NbTi₂C₃ (Pnma, #62)
functional: r²SCAN
energy of formation: -0.90 eV per atom

Al₄SiC₄ (P6₃mc, #186)
functional: r²SCAN
volume: 11.2 Å³ per atom
expt.: volume 11.20 Å³/atom (298 K, diffraction)

WMoN4 (P-6m2)
functional: r²SCAN
bulk modulus: 363 GPa

InGdO₂ (P4/nmm, #129)
functional: r²SCAN
energy of formation: -2.41 eV per atom

Bi₁₂Rh₃Fe (R3̄, #148)
functional: r²SCAN+rVV10
volume: 28.0 Å³ per atom

FeCsO₂ (Cmce, #64)
functional: HSE
largest atomic moment: 3.68 μB
magnetisation: 0.00 T
lead of parallel spins over the best other order: -239 meV per magnetic atom
expt.: FeCsO2 (Pbca): ordered moment 3.9 μB (for Fe, neutron powder diffraction)

CoGaSn2Sb3 (P-1)
functional: r²SCAN+rVV10
volume: 27.4 Å³ per atom

ScFe₂CaN₃ (Pmmm, #47)
functional: r²SCAN
largest atomic moment: 2.58 μB
magnetisation: 0.00 T
size of the spin polarisation at Fermi level: 0.00 %
lead of parallel spins over the best other order: -245 meV per magnetic atom

SrNi3O6 (C2/m)
functional: r²SCAN+U
bulk modulus: 112 GPa

Hg3CdO4 (R-3m), (10-14) surface
functional: r²SCAN+rVV10
surface energy: 0.49 J/m²

La3Au5Si2 (P-6m2)
functional: r²SCAN
energy above competing phases: 44 meV/atom
cohesive energy: 4.65 eV/atom
states at Fermi level: 0.38 per eV per atom

Mn₂Na₂S₃ (C2/c, #15)
functional: r²SCAN
energy of formation: -1.25 eV per atom

Au₃Ag₄Ca₃ (Pnma, #62)
functional: r²SCAN
density: 8.58 g/cm³
energy above competing phases: 44 meV/atom
cohesive energy: 3.28 eV/atom
states at Fermi level: 0.40 per eV per atom

TaNb3C4 (R-3m)
functional: r²SCAN
bulk modulus: 318 GPa

BaHfSe3 (Pnma)
functional: r²SCAN+rVV10
volume: 27.6 Å³ per atom

Cd2FeOsO6 (P21/c)
functional: r²SCAN+U
volume: 11.2 Å³ per atom

MgFeAl2 (Cmcm)
functional: r²SCAN
shear modulus: 38 GPa
Young's modulus: 97 GPa

TiCa₂GeO₆ (P2₁/c, #14)
functional: r²SCAN
net moment: 0.00 μB per atom

WTiTh₂N₆ (R3, #146), NSP calculation
functional: r²SCAN
shear modulus: 75.9 GPa
Young's modulus: 201 GPa

molybdenum diphosphide (MoP₂) (Pnnm, #58)
functional: r²SCAN+rVV10
volume: 16.7 Å³ per atom

V₂Nb₁₃O₁₅ (P4/mmm, #123)
functional: r²SCAN
bulk modulus: 247 GPa

NiHf₄B (P2₁/m, #11)
functional: r²SCAN
net moment: 0.00 μB per atom

TiCaSrO₄ (P4/nmm, #129)
functional: r²SCAN+rVV10
shear modulus: 88 GPa
Young's modulus: 222 GPa

InCo₆N₃ (P4mm, #99)
functional: r²SCAN
remark: the magnetic order is undecided
net moment: 1.06 μB per atom

AlGa₂Co (Cmcm, #63)
functional: PBEsol+DMFT at 600 K with a fixed double counting
magnetic ions' share of the states at the poorer edge of the gap by DMFT, taken as 0 if there is no gap or a wide band sets it: 0.00 %

V₂BaSb₂ (I4/mmm, #139)
functional: r²SCAN
remark: the magnetic order is undecided
largest atomic moment: 2.63 μB
magnetisation: 0.50 T
size of the spin polarisation at Fermi level: 100 %
lead of parallel spins over the best other order: 3 meV per magnetic atom

VNb₃TiTe₄ (Cm, #8), double counting: fixed, bands: pbesol, kelvin: 600
functional: PBEsol+DMFT at 600 K with a fixed double counting
magnetic ions' share of the states at the poorer edge of the gap by DMFT, taken as 0 if there is no gap or a wide band sets it: 0.00 %

CoSn2O2F3 (P21/c)
functional: r²SCAN+U+rVV10
theoretical least direct gap: 2.35 eV

CoMgTe₃ (P2₁, #4)
functional: r²SCAN+rVV10
remark: the magnetic order is undecided
largest atomic moment: 1.44 μB
magnetisation: 0.09 T
size of the spin polarisation at Fermi level: 100 %
lead of parallel spins over the best other order: 0.0 meV per magnetic atom

ScTa3N6 (Pmn21)
functional: r²SCAN
density: 9.95 g/cm³
energy above competing phases: 115 meV/atom
cohesive energy: 7.00 eV/atom

ZrFeO₄ (P1̄, #2)
functional: r²SCAN+U
remark: the magnetic order is undecided
largest atomic moment: 3.94 μB
magnetisation: 0.09 T
lead of parallel spins over the best other order: -123 meV per magnetic atom

hexagonal Laves phase zirconium dialuminide
functional: r²SCAN
bulk modulus: 122 GPa